formula; space group; case; theory; remark; result; experiment
Sn2CGe; P63mc; -; LDA+SOC; -; average DOS within approximately ±0.2 eV of the Fermi level 0.204 states/eV per atom; -
ordered Mg0.5Zn1.5SiO4; Cm; -; HSE06; -; ω_max(Γ) of the simulation cell 854.4 cm^-1; -
NiSi2 (nickel disilicide); Fm-3m; +2.25% biaxial strain parallel to (110), zero out-of-plane strain; optPBE-vdW; -; "average DOS within approximately ±0.2 eV of the Fermi level 0.323 states/eV per atom; Fermi velocity averaged over the Fermi surface 7.014 10⁵ m/s; energy relative to the unstrained structure 11.73 meV atom⁻¹; average in-plane stress (tensile positive) 5.946 GPa"; -
Au2SnSTe2; P3m1; -; rev-vdW-DF2; -; average DOS within approximately ±0.2 eV of the Fermi level 0.531 states/eV per atom; -
Ti2Ta3VC4; C2; -; PBEsol; doubtful: it relaxed to a cell whose proportions differ from the given one's by over 8%; cell volume per atom 12.1 Å³/atom; -
KTlH2I4; I422; -; PET-MAD-S 1.6 (machine-learned potential); without LO-TO splitting; top zone-centre optical mode 824 cm^-1; -
Ir5Ni; P4/mmm; -; PBEsol+DMFT; -; "maximum PM-phase persistent d-shell moment 0.141 μB; largest instantaneous d-electron local moment 1.065 μB; quasiparticle mass enhancement 1/Z 1.107"; -
Mo3Co2Ni; P-6m2; -; r2SCAN; -; calculated energy gap 0.00 eV; -
Ba2AgCuTe2F2; P-4m2; under 1 GPa pressure; r2SCAN; -; calculated minimum direct energy gap 1.745 eV; -
zircon-type lutetium phosphate; I41/amd; uniaxially strained by -1.5% along [001]; r2SCAN; -; average transverse strain 0.482 %; -
LuRu2Ga2B; P4/mmm; -; MS2; -; average DOS within approximately ±0.2 eV of the Fermi level 0.297 states/eV per atom; -
ordered Ta0.5Nb0.5C; R3m; -; HSE06; -; calculated energy gap 0.00 eV; -
zinc blende cadmium sulfide; F-43m; uniaxially strained by -1.5% along [111]; DD-r²SCANH; -; calculated energy gap 2.40 eV; unstrained CdS (sphalerite, F-43m): band gap = 2.4 eV
CdSe (cadmium selenide); Fm-3m; -; MS-B86bl; -; "average DOS within approximately ±0.2 eV of the Fermi level 0.272 states/eV per atom; Fermi velocity averaged over the Fermi surface 3.562 10⁵ m/s"; -
ordered Hg0.8Zn0.2Se0.4Te0.6; R3m; (11-20) in-plane biaxial strain of -3%; PBEsol; -; "energy relative to the unstrained structure 11.95 meV atom⁻¹; average in-plane stress (tensile positive) -2.105 GPa"; -
CdPb2SeTe2; I-4m2; on the lattice of CdHg2SeTe2; HSEsol; -; calculated energy gap 0.54 eV; -
CaZrSb; P4/nmm; -; r2SCAN; -; "300 K lattice-scattering resistivity in the basal plane 17.85 μΩ-cm; phonon-limited resistivity along the c axis at 300 K 427.4 μΩ-cm; electron-phonon coupling parameter 0.158; 300 K electron mean free path 19.01 nm"; -
In2S3 (indium sulfide); I41md; -; HSE06; -; "cell length a 7.315 Å; length of lattice vector c 11.66 Å; theoretical density 3.467 g/cm3; average nearest-neighbor distance 2.432 Å; avg. distance from In to its 4 NNs 2.487 Å"; In2S3 (I41/amd): density = 4.63 g/cm³
Ta3MnRh4; I4/mmm; -; HSE12s; -; net magnetic moment μ 0.55 μB per atom; -
Al5P3BiSb; R3m; -; SevenNet-0 (machine-learned potential); -; "elastic constant C44 15.14 GPa; Poisson's ratio from the Hill-averaged bulk and shear moduli 0.346; longitudinal acoustic velocity (polycrystalline average) 4.880 km s⁻¹; speed of sound (shear waves, polycrystal) 2.366 km s⁻¹; Debye temperature (elastic) 273.2 K"; -
HfCu2Zn; P4/mmm; -; LDA; doubtful; Fermi velocity averaged over the Fermi surface 3.907 10⁵ m/s; -
HgPb2I3Cl; Cm; -; PBEsol; -; "speed of sound (shear waves, polycrystal) 0.680 km s⁻¹; Debye temperature (elastic) 63.46 K"; -
YNi3Ag2; P6/mmm; -; SevenNet-l3i5 (machine-learned potential); -; "elastic constant C44 36.15 GPa; Poisson's ratio from the Hill-averaged bulk and shear moduli 0.331; longitudinal acoustic velocity (polycrystalline average) 4.825 km s⁻¹; speed of sound (shear waves, polycrystal) 2.427 km s⁻¹; Debye temperature (elastic) 318.8 K"; -
LuPd2Ag; C2/m; -; HSE06; -; cell volume per atom 17.5 Å³/atom; -
Ag4SiGeTe6; Cm; -; PBEsol; -; incompressibility 49 GPa; -
1T-platinum disulfide; -; -; PBEsol0; -; calculated minimum direct energy gap 2.386 eV; -
LaAu2Zn2; I4/mmm; -; r²SCAN-L; -; average DOS within approximately ±0.2 eV of the Fermi level 0.592 states/eV per atom; -
LaRhAs; I41md; -; r²SCAN+SOC; -; cell volume per atom 22.0 Å³/atom; volume = 21.84 Å³/atom (diffraction)
D019 Fe3Sn; -; uniaxially strained by -0.5% along [1-100]; PBEsol; -; net magnetic moment μ 1.64 μB per atom; Fe3Sn (P63/mmc): net moment = 1.7 μB/atom (at 2 K, by SQUID magnetometry, on a single crystal)
BaMgTe2; R-3m; -; PET-MAD-S 1.6 (machine-learned potential); -; incompressibility 41 GPa; -
SnSb2Te4; R-3m; (0001) in-plane biaxial strain of -1.2%; BEEF-vdW; -; cell volume per atom 34.4 Å³/atom; unstrained SnSb2Te4 (R-3m): volume = 31.94 Å³/atom (diffraction)
ZrV5W2; I4/mmm; -; PET-MAD-S 1.6 (machine-learned potential); -; incompressibility 170 GPa; -